CsAlSiS4 [I-4] was studied in r²SCAN, where its E_form equals -1.27 eV per atom.
Within r²SCAN+rVV10, SrLaNI2 [C2/m] is found to have a total magnetic moment per atom of 0.00 μB/atom.
tetragonal TlInTe2 [I4/mcm] was studied in PBE, where its total magnetic moment per atom equals 0.00 μB/atom.
Within r²SCAN, HgGa2GeP4 [I-4] is found to have a ρ of 5.24 g/cc and an atomisation energy per atom of 3.18 eV per atom.
Within r²SCAN+U, BaYCo2O5 (barium yttrium cobalt oxide) [P4/mmm] is found to have an E_form of -2.38 eV per atom. Experiment gives it a formation enthalpy of -2044 kJ/mol (with 5.018 oxygen atoms per formula unit, at 298 K, by solution calorimetry).
Within r²SCAN+U, with Eu³⁺ and U = 5 eV, RbEuAs2O7 [R3m] (U: 5, valence: 3) is found to have an E_g (r2SCAN+U, 4f electrons included) of 2.41 eV.
Within HSE06, thortveitite-type Ca2As2O7 is found to have a calculated min. direct gap of 5.74 eV.
Within r²SCAN, ordered Cs0.5Na0.5VO3 [C2/c] is found to have a total magnetic moment per atom of 0.00 μB/atom.
Within r²SCAN+U+rVV10, NiMnCl4 (nickel manganese chloride) [P21212] is found to have a largest atomic magnetic moment of 4.45 μ_B, a net magnetization of 0.00 T and an E(lowest non-FM order) − E(FM) of -43 meV per magnetic atom.
Within r²SCAN, BaReN2 (barium rhenium nitride) [I-42d] is found to have a ρ of 8.69 g/cc, an atomisation energy per atom of 5.24 eV per atom and a density of states at the Fermi level of 0.43 per eV per atom.
Within r²SCAN, Hf3NiRh2As3 (hafnium nickel rhodium arsenide) [P3m1] is found to have a volume per atom of 17.8 Å³ per atom.
Within r²SCAN+rVV10, Li4Cr2ReO7 (lithium chromium rhenium oxide) [P1] is found to have a total magnetic moment per atom of 0.21 μB/atom.
Within r²SCAN, KAlSiO4 [R-3] is found to have a calculated min. direct gap of 5.01 eV.
the Gd-Au compound GdAu2 [I4/mmm] was studied in r²SCAN, where its total magnetic moment per atom equals 0.00 μB/atom.
Zn3Te2S [I-4m2] was studied in r²SCAN+rVV10, where its calculated energy band gap equals 1.55 eV.
the Ba-Pd-Sn compound Ba5PdSn4 [P-1] was studied in r²SCAN, where its E_form equals -0.76 eV per atom.
CsSnBr2Cl [Pnma] (start: r²SCAN) was studied in G₀W₀@r²SCAN, where its lowest direct E_g^QP (G0W0 from r2SCAN) equals 2.07 eV and its ΔE_g (direct minus fundamental, G0W0 from r²SCAN) equals 0.00 eV. Experimentally, CsSnBr2Cl (alloy, Pm-3m) has a band gap of 2.1 eV (diffuse reflectance).
CoMn2O5(OH) [Pmn21] was studied in r²SCAN+rVV10, where its volume per atom equals 8.2 Å³ per atom.
Within rev-vdW-DF2, BiCdO2Cl [P4mm] is found to have a ρ of 6.32 g/cc and an energy relative to competing phases of 18 meV per atom.
Within r²SCAN, OsSbAs [P212121] is found to have a bulk modulus of 156 GPa.
Within HSEsol, Au20Te3S7 [P1] is found to have a calculated energy band gap of 2.16 eV.
Heusler Ni2NbGa was studied in r²SCAN, where its volume per atom equals 13.1 Å³ per atom.
NaFeO2 (sodium iron oxide) [I-42d] (transition: Néel) was studied in r²SCAN+U fit to orders, where its Weiss constant from a fit to ordered spin states equals -1172 K, its width of the magnon spectrum from mapping the energies of magnetic orders onto a spin model equals 118 meV and its spin-wave speed c from a spin model fitted to the energies of magnetic orderings equals 37.1 km/s.
Within r²SCAN, the Na-Pt-Au compound NaPt2Au3 [P6/mmm] is found to have a total magnetic moment per atom of 0.00 μB/atom.